{"formula": "lead silicide (PbSi5)", "sg": "P3m1", "case": "+2.4% axial strain in the [0001] direction", "xc": "DFT (PBEsol)", "cell volume per atom [Å³/atom]": 23}
{"formula": "hexagonal gallium(III) nitride", "experiment": "volume = 11.52 Å³/atom (diffraction)", "xc": "rVV10", "cell volume per atom [Å³/atom]": 12}
{"formula": "ordered In0.25Al0.75P", "sg": "R3m", "xc": "GFN1-xTB (tight binding)", "cell volume per atom [Å³/atom]": 23}
{"formula": "zinc-blende aluminum arsenide", "sg": "F-43m", "case": "biaxially strained by -1.6% in the (110) plane", "experiment": "unstrained AlAs (F-43m): volume = 22.67 Å³/atom (diffraction)", "xc": "DFT (r2SCAN)", "cell volume per atom [Å³/atom]": 22}
{"formula": "WTe3O12", "sg": "Pmm2", "xc": "r²SCAN+rVV10", "cell volume per atom [Å³/atom]": 11}
{"formula": "Zn2SSe", "sg": "R3m", "xc": "DFT (PBEsol)", "cell volume per atom [Å³/atom]": 21}
{"formula": "sodium ferrate", "sg": "Cmcm", "case": "biaxially strained by -2.4% in the (001) plane", "xc": "DFT (PBE)", "cell volume per atom [Å³/atom]": 14}
{"formula": "lithium arsenide", "sg": "P6_3/mmc", "experiment": "volume = 16.27 Å³/atom (diffraction)", "xc": "PET-OMat-S+D3(BJ) (machine-learned potential)", "cell volume per atom [Å³/atom]": 15}
{"formula": "InBAs2", "sg": "P-4m2", "case": "biaxially strained by +1.5% in the (001) plane", "xc": "DFT (r2SCAN)", "cell volume per atom [Å³/atom]": 21}
{"formula": "HfGe4SiN8", "sg": "C2/m", "xc": "PET-OMat-S (machine-learned potential)", "cell volume per atom [Å³/atom]": 11}
{"formula": "Ag-Cu-Sn compound AgCu2Sn", "sg": "Pmm2", "case": "-1.5% axial strain in the [001] direction", "xc": "PET-OMat-S (machine-learned potential)", "cell volume per atom [Å³/atom]": 16}
{"formula": "simple cubic antimony", "experiment": "volume = 31.55 Å³/atom (diffraction)", "xc": "DFT (PBEsol)", "cell volume per atom [Å³/atom]": 29}